CuCo5 (Cmmm) (+2.25% biaxial strain in the (100) plane, other dimensions held) was studied in HSE03, where its magnetization M equals 1.6 Bohr magnetons per atom.
Within DFT-PBEsol, BaCrS<sub>2</sub> (P4/nmm, no. 129) ((001)-plane biaxial strain: -1.5%) is found to have a magnetization M of 1.0 Bohr magnetons per atom.
Within LDA+U, CdCuO<sub>2</sub> (I-42d, no. 122) is found to have a magnetization M of 0.3 Bohr magnetons per atom.
Within DFT (LDA), half-Heusler MnPtSn (F-43m, no. 216) is found to have a magnetization M of 1.2 Bohr magnetons per atom. Measurements on MnPtSn (F-43m) find a saturation moment per atom of 1.14 μB (C1b).
Within vdW-DF, cesium tetrafluoromanganate(II) (I4/mmm, no. 139) is found to have a magnetization M of 0.7 Bohr magnetons per atom.
TaCo5Zn4 (P4/mmm) (on the lattice of TaPd5Zn4) was studied in DFT-PBEsol, where its magnetization M equals 0.4 Bohr magnetons per atom.
Within optPBE-vdW, RhNi<sub>6</sub>Ag (P4/mmm, no. 123) is found to have a magnetization M of 0.5 Bohr magnetons per atom.
Hf<sub>2</sub>ZrVN<sub>4</sub> (Pmmm, no. 47) (9 GPa) was studied in DFT (LDA), where its magnetization M equals 0.0 Bohr magnetons per atom.
FeIr<sub>4</sub>Cd<sub>3</sub> (P4/mmm, no. 123) was studied in r2SCAN+SOC, where its magnetization M equals 0.6 Bohr magnetons per atom.
Within r2SCANh, CuFeCl3Br (P1) is found to have a magnetization M of 0.0 Bohr magnetons per atom.
Within DFT (LDA), Co4N (Pm-3m) is found to have a magnetization M of 1.2 Bohr magnetons per atom.
Fe<sub>2</sub>Rh<sub>8</sub>Zn<sub>2</sub>SnPb<sub>3</sub> (I4/mmm, no. 139) (+1.6% axial strain in the [001] direction) was studied in DFT-HSE06 (remark: doubtful: the run may have ended in a false, metastable or unconverged electronic or spin state), where its magnetization M equals 0.5 Bohr magnetons per atom.
Pr<sub>2</sub>S<sub>2</sub>Te (I4/mmm, no. 139) was studied in DFT-PBEsol, where its magnetization M equals 0.8 Bohr magnetons per atom.
Within DFT-PBEsol, FeAg<sub>3</sub>F<sub>7</sub> (Cmmm, no. 65) is found to have a magnetization M of 0.4 Bohr magnetons per atom.
D03 trimanganese silicide ((001)-plane biaxial strain: +0.5%) was studied in DFT-PBEsol (remark: doubtful), where its magnetization M equals 0.3 Bohr magnetons per atom.
Within vdW-DF2, VNi<sub>2</sub>Te<sub>6</sub> (C2/m, no. 12) is found to have a magnetization M of 0.2 Bohr magnetons per atom.
KErO<sub>2</sub> (R-3m, no. 166) (+1.6% axial strain in the [0001] direction) was studied in DFT-PBEsol, where its magnetization M equals 0.8 Bohr magnetons per atom.
Within DFT-HSE06, nickel titanium trioxide (R32, no. 155) (remark: not the ground state) is found to have a magnetization M of 0.4 Bohr magnetons per atom. Measurements on NiTiO3 (R-3) find a saturation moment per atom of 0.446 μB (in a saturating field, 1.5 K, pulsed-field magnetisation).
CmSe2 (Fm-3m) was studied in PBEsol+U, where its magnetization M equals 2.2 Bohr magnetons per atom.
MnAu9Cu2 (P4/mmm) (at 15 GPa) was studied in OFR2, where its magnetization M equals 0.4 Bohr magnetons per atom.
Within N12, MnHfF<sub>6</sub> (Fm-3m, no. 225) (moments aligned ↑↑↓↓) is found to have a magnetization M of 0.0 Bohr magnetons per atom.
YCo3 (R-3m) was studied in DFT (LDA), where its magnetization M equals 0.8 Bohr magnetons per atom. In experiments on it, the saturation moment per atom is 0.38 μB (crystalline, average Co moment).
Ag<sub>7</sub>Ni<sub>3</sub> (C2/m, no. 12) was studied in DFT-r2SCAN, where its magnetization M equals 0.2 Bohr magnetons per atom.
Within DFT-r2SCAN, Mn<sub>2</sub>Pd<sub>5</sub>Co (P3m1, no. 156) is found to have a magnetization M of 1.4 Bohr magnetons per atom.
Within LDA+SOC, MnCu<sub>3</sub> (Pm-3m, no. 221) (remark: not the ground state) is found to have a magnetization M of 0.9 Bohr magnetons per atom.
Within DFT-PBEsol, Heusler MnNi2Sb (Fm-3m) is found to have a magnetization M of 1.0 Bohr magnetons per atom. Experiment gives MnNi2Sb (Fm-3m) a saturation moment per atom of 0.88 μB (L2_1).
K<sub>2</sub>MnGeF<sub>6</sub> (R-3, no. 148) was studied in WC, where its magnetization M equals 0.5 Bohr magnetons per atom.
Within DFT-HSE06, HfTiAu2 (C2/m) (+1.2% uniaxial strain along [100]) is found to have a magnetization M of 0.4 Bohr magnetons per atom.
Within DFT-PBEsol, Hf<sub>2</sub>CrMn (Fm-3m, no. 225) (-2% axial strain in the [111] direction) is found to have a magnetization M of 0.6 Bohr magnetons per atom.
Ni<sub>3</sub>Cd (Pmm2, no. 25) (in the Ni<sub>3</sub>Ag lattice) was studied in DFT-HSE06, where its magnetization M equals 0.5 Bohr magnetons per atom.
L10 NiFe (P4/mmm, no. 123) ([001], [100] shear strain component = +1.12%) was studied in SCAN+rVV10, where its magnetization M equals 1.7 Bohr magnetons per atom. In the lab, unstrained Fe0.5Ni0.5 (alloy, Fm-3m) shows a saturation moment per atom of 1.65 μB (magnetisation).
KGdTe<sub>2</sub> (R-3m, no. 166) (+1.5% axial strain along [1-100] at fixed cross-section) was studied in DFT-r2SCAN, where its magnetization M equals 1.8 Bohr magnetons per atom.